{"formula": "Ar2BiScF6", "sg": "Fm-3m", "xc": "DFT-r2SCAN", "density ρ [g/cc]": 4.56, "E_compound − E_competing phases [meV atom⁻¹]": 86, "cohesive energy (E_coh) [eV/atom]": 3.83}
{"formula": "cubic TaScPb2O6", "xc": "r²SCAN+rVV10", "ΔEf [eV/atom]": -2.6}
{"formula": "Ba2Sr2As2O", "sg": "I4/mmm", "xc": "DFT-HSE06", "theoretical band-gap energy [eV]": 1.2}
{"formula": "cotunnite (PbCl2)", "sg": "No. 62", "case": "nonmagnetic calculation", "xc": "DFT-r2SCAN", "average volume per atom [A^3/atom]": 27, "observed": "PbCl2 (Pnma): volume 25.91 Å³/atom (diffraction)"}
{"formula": "Pt2K", "sg": "No. 51", "xc": "DFT-PBEsol", "ΔEf [eV/atom]": -0.2}
{"formula": "2H-PbI2", "xc": "r²SCAN+rVV10", "theoretical smallest direct band-gap energy Eg,dir [eV]": 2.58, "observed": "band gap 2.3 eV (hexagonal, 300 K, direct)"}
{"formula": "LiSbF6", "sg": "No. 148", "xc": "r²SCAN+rVV10", "density ρ [g/cc]": 4.18, "E_compound − E_competing phases [meV atom⁻¹]": -149, "cohesive energy (E_coh) [eV/atom]": 3.99}
{"formula": "BaPt2B", "sg": "P4/mbm", "xc": "DFT-PBEsol", "average volume per atom [A^3/atom]": 22}